First-principles data

Formula, Symmetry, Case, Theory, Remark, Result, measured
TaNbC, P3m1, -, DFT-PBEsol, -, lowest optical phonon at the zone centre (negative if imaginary) 148.9 cm⁻¹; resistivity from phonons at 300 K (in the basal plane) 22.58 μΩ cm; resistivity from phonons at 300 K (along c) 18.71 μΩ cm; electron-phonon coupling constant λ 0.176; electrons' mean free path at 300 K 14.81 nm, -
rocksalt magnesium oxide, -, under an applied pressure of 3 GPa, DFT-PBEsol, without LO-TO splitting, top optical phonon 409 cm-1, "MgO (rocksalt, Fm-3m) at ambient pressure: highest zone-centre phonon = 396.5 cm⁻¹ (single crystal, 295 K, infrared reflectance)"
Li2O, Fm-3m, at 10 GPa, GW (G0W0@PBE), -, computed smallest direct gap 8.811 eV, -
lithium scandate, I41/amd, -, hybrid DFT (HSE06), -, computed smallest direct gap 5.747 eV, -
2H-SnS2, P-3m1, -, PBE+D3(BJ), -, computed band gap 1.16 eV, band gap = 2.3 eV (hexagonal)
HfZrGeSi, P4/mmm, -, DFT (r2SCAN), -, elastic Debye temperature 322.9 K, -
rocksalt yttrium monosulfide, Fm-3m, uniaxial [110] strain of +2%, DFT-PBEsol, doubtful, electron-phonon coupling constant λ 0.612, -
ordered Ga0.5Sc0.5N, P3m1, -, DFT-PBEsol, -, volume 12.8 Å³/atom, -
hexagonal close-packed rhenium, -, -, DFT-PBE, -, lowest optical phonon at the zone centre (negative if imaginary) 80.54 cm⁻¹, -
AlNi, R-3m, -, PET-OMAD-S (machine-learned potential), -, volume 12.2 Å³/atom, AlNi (Pm-3m): volume = 11.96 Å³/atom (diffraction)
Ba4Se3O, Pm-3m, -, SCAN, doubtful: it includes the strain energy of another functional's geometry, energy of mixing from BaO and BaSe in the Fm-3m structure 209.2 meV/atom, -
TaNbSi, P3m1, -, DFT-PBEsol, -, bulk modulus 171 GPa, -